## FeCoNi [#107]
PET-OMat-S (machine-learned potential) results
volume: 11 Å³/atom

## K$_2$V$_2$OF$_{10}$ [#13]
PBE+U results
lattice constant a: 6.849 Å
lattice constant b: 5.386 Å
lattice constant c: 13.98 Å
β of the conventional cell: 104.0 °

## NaGaSi$_2$O$_6$ clinopyroxene, +0.75% uniaxial strain along [100]
DFT-PBE results
energy relative to the unstrained cell: 0.219 meV/atom
uniaxial stress, positive in tension: 1.096 GPa

## PtAuNi$_2$Si$_2$ [#156]
DFT-r2SCAN results
computed band gap: 0.0 eV

## Au$_2$PtSn [#225]
DFT-PBEsol results
volume: 18 Å³/atom

## hexagonal-diamond Ge [P63/mmc]
DFT-PBEsol results
density: 5.255 g/cm³
mean distance to the nearest neighbour: 2.457 Å
lattice constant a: 4.006 Å
lattice constant c: 6.604 Å
mean distance from the Ge site to its 4 nearest neighbours: 2.461 Å
measured: Ge (P63/mmc): a = 3.986, c = 6.577 Å (nanostructure, synchrotron X-ray diffraction); Ge (diamond cubic, Fd-3m): density 5.35 g/cm³ (given as specific gravity)

## MgGeN$_2$ [#46]
DFT-PBE results
volume: 14 Å³/atom

## WMoS$_4$ [#187], +0.5% biaxial strain in the (0001) plane
PBE+D3(BJ) results
computed smallest direct gap: 1.488 eV
measured: unstrained Mo0.5W0.5S2 (alloy, 2H, P63/mmc): smallest direct gap 1.94 eV (80 K, reflectance spectroscopy)

## half-Heusler MgAuSn
PBE+D3(BJ) results
density of states within about 0.2 eV of the Fermi level: 0.325 states/eV per atom
mean Fermi velocity: 10.58 10⁵ m/s
shear modulus (Hill average): 23.08 GPa
Young's modulus (Hill average): 62.69 GPa
elastic constant C11: 106.8 GPa
elastic constant C12: 57.19 GPa

## ZrSi3O8 [Cmmm], on the lattice of GeSi3O8
PET-OMat-S (machine-learned potential) results
lowest optical phonon at the zone centre (negative if imaginary): -112.5 cm⁻¹

## VMoS4, sheet, on the lattice of WMoS4
DFT-PBE results
computed band gap: 0.0 eV

## CdZnS$_2$ [#115]
DFT-PBE results
lowest optical phonon at the zone centre (negative if imaginary): 69.87 cm⁻¹

## ZrTiSe$_4$, 2D form, +1% biaxial strain in its plane
DFT-PBE results
computed band gap: 0.0 eV

## SnGeSi$_4$N$_8$ [#6], +3% biaxial strain in the (001) plane
DFT-PBE results
electron effective mass: 0.37 m_e

## Zn$_5$S$_2$Se$_2$Te [#160], +1.6% biaxial strain in the (0001) plane, other dimensions held
DFT-PBEsol results
mean distance to the nearest neighbour: 2.414 Å
shortest distance from Se to its first shell of neighbours: 2.438 Å
longest distance from Se to its first shell of neighbours: 2.467 Å

## Ta7WCN5 [Amm2]
DFT-PBE results
formation energy: -0.8 eV/atom